First-principles data

| crystal | symmetry | case | theory | remark | result | experiment |
|---|---|---|---|---|---|---|
| rhombohedral ordered InAs₀.₆Sb₀.₄ | R3m, no. 160 | - | MACE-MPA-0+D3(BJ) (machine-learned potential) | - | average volume per atom 31.1 Å³/atom | - |
| Hf2ZrTi2N5 | Imm2 | (010) surface, 8.8 Å film | r2SCAN+rVV10 | - | electron work function 2.22 eV | - |
| orthorhombic CsBC₇ | Amm2, no. 38 | neutral vacant cesium site, relative to the pure elements, supercell of 36 atoms | PW91 | doubtful: it includes the strain energy of another functional's geometry | defect formation energy 2.07 eV | - |
| orthorhombic ZnS | Cmc2₁, no. 36 | arsenic-for-sulfur substitution, -1% equibiaxial strain parallel to (101̄0), As doping level 25% | GGA-PBE | - | a 3.808 Å; unit-cell parameter b 6.796 Å; unit-cell edge length c 6.244 Å; average bond length at the dopant site (4 nearest neighbors) 2.449 Å; relative variation of the volume per atom 1.196 % | - |
| MgSnAs2 | R3m | (11-20) surface, 6.5 Å film | vdW-DF-cx | doubtful: it includes the strain energy of another functional's geometry | E_surf 0.67 J/m² | - |
| trigonal Sn₂TiSe₆ | P3̄m1, no. 164 | - | r2SCAN+D3(BJ) | - | a 3.747 Å; unit-cell edge length c 18.50 Å | - |
| orthorhombic Cs₄PF | Pmn2₁, no. 31 | (100) facet, 8.5 Å thin film | GGA-PBEsol | - | E_surf 0.20 J/m² | - |
| tetragonal Pb₃CdO₄ | P4mm, no. 99 | free-standing 2D crystal, 1 layer thick | HSE06@PBE | doubtful | ionization energy 5.22 eV | - |
| monoclinic Al₄GeO₈ | C2/m, no. 12 | - | GGA-PBEsol | without LO-TO splitting | maximum zone-center phonon frequency (no LO-TO splitting) 879 1/cm | - |
| orthorhombic FeMoP | Pnma, no. 62 | - | MACE-MPA-0 (machine-learned potential) | - | average volume per atom 12.0 Å³/atom | - |
| orthorhombic VAgK₂S₄ | Fddd, no. 70 | - | SevenNet-l3i5 (machine-learned potential) | - | average volume per atom 27.3 Å³/atom | volume = 26.18 Å³/atom (diffraction) |
| orthorhombic CuSr₂O₃ | Immm, no. 71 | (100) facet, 3.6 Å thin film | GGA-PBE | - | E_surf 0.81 J/m² | - |
| spinel Cr₂CdSe₄ | - | neutral vacant chromium site, relative to the pure elements, supercell of 28 atoms | MACE-MPA-0 (machine-learned potential) | - | defect formation energy 2.71 eV | - |
| As₂Se₃ | - | free-standing 2D crystal | GGA-PBEsol | - | calculated width of the largest electronic gap close to E_F 0.626 eV; calculated energy gap between occupied and unoccupied states 0.626 eV | - |
| rhombohedral ordered Sr₀.₅Ca₀.₅F₂ | R3̄m, no. 166 | -1.5% biaxial epitaxial strain on (0001), i.e. {111} referred to the cubic parent cell | GGA-PBEsol | - | a 3.901 Å; unit-cell edge length c 19.54 Å | - |
| tetragonal Fe₂KAs₂ | I4/mmm, no. 139 | (101) facet, 7.2 Å thin film | r²SCAN | doubtful | electron work function 3.86 eV | - |
| trigonal ordered In₀.₅Al₀.₅N | P3m1, no. 156 | carbon-for-nitrogen substitution (next to 1 Al and 3 In), dopant: C, 5.56% | r²SCAN | - | a 3.306 Å; unit-cell edge length c 5.494 Å; average bond length at the dopant site (4 nearest neighbors) 2.072 Å; relative variation of the volume per atom 0.522 % | - |
| rhombohedral AlInO₃ | R3c, no. 161 | silicon-for-aluminum substitution, 1 of 8 replaced | PET-OMat-S (machine-learned potential) | - | energy of substitution 2.10 eV | - |
| tetragonal ordered Zn₀.₅Cd₀.₅O | P4̄m2, no. 115 | - | MACE-MPA-0 (machine-learned potential) | - | bulk modulus 109 GPa | - |
| monoclinic Bi₂Sb₂Se₃Te₃ | Cm, no. 8 | neutral antimony-on-bismuth antisite (next to 3 Se and 3 Te), 30 atoms/cell | PBE+D3(BJ) | - | calculated width of the largest electronic gap close to E_F 0.235 eV; calculated energy gap between occupied and unoccupied states 0.235 eV | - |
| alpha-Ti | P63/mmc | - | PET-OMAD-S (machine-learned potential) | - | average volume per atom 16.7 Å³/atom | volume = 17.66 Å³/atom (diffraction) |
| trigonal Zr₂HfCN₂ | P3m1, no. 156 | neutral vacant hafnium site, 24 atoms/cell | BLYP | - | density of states within about 0.4 eV of the Fermi energy 0.191 states/eV per atom | - |
| orthorhombic TaCrO₄ | Cmmm, no. 65 | - | GGA-PBEsol | - | formation energy from the elements -2.50 eV atom⁻¹ | - |
| orthorhombic IrTiO₄ | Cmmm, no. 65 | - | GGA-PBEsol | - | average volume per atom 10.5 Å³/atom | - |
| trigonal ordered Ge₀.₇₅Si₀.₂₅ | P3m1, no. 156 | - | HSE | - | calculated band gap 0.54 eV | - |
| ZrTi2N3 | I4/mmm | neutral H interstitial, 30-atom cell, from the pure elements | GGA-PBE | doubtful: it includes the strain energy of another functional's geometry | defect formation energy 2.02 eV | - |
| monoclinic Al₂GaIn₂P₅ | Cm, no. 8 | (010) facet, 8.0 Å thin film | GGA-PBE | - | average distance from each atom to its closest neighbor 2.396 Å; height difference between the highest and lowest nuclei in the film 6.668 Å; shortest interatomic distance 2.339 Å | - |
| SnSiO4 | - | (100) film, about 9 Å thick (on the ordered crystal's own axes), with Se for the outermost O | GGA-PBEsol | - | calculated minimum direct band gap 0.474 eV | - |
| monoclinic ZnCd₂Se₂Te | Cm, no. 8 | neutral vacant selenium site (next to 2 Cd and 2 Zn), relative to the pure elements, supercell of 36 atoms | r2SCAN+rVV10 | doubtful: it includes the strain energy of another functional's geometry | defect formation energy 2.91 eV | - |
| monoclinic Ta₂PbSiC₂Ge₂ | P2, no. 3 | - | WC | doubtful: it includes the strain energy of another functional's geometry | mixing energy relative to PbSi₃C₂Ge₂ and PbTa₃C₂Ge₂ in the Cmm2 structure -39.17 meV atom⁻¹ | - |
| zinc-blende GdO | - | zirconium-for-gadolinium substitution, 1 of 16 replaced | r²SCAN | doubtful: it includes the strain energy of another functional's geometry | energy of substitution 1.04 eV | - |
| trigonal TaSi₂C₃ | P3m1, no. 156 | (112̄0) facet, 7.9 Å thin film | GGA-PBEsol | - | density of states within about 0.2 eV of the Fermi energy 0.193 states/eV per atom | - |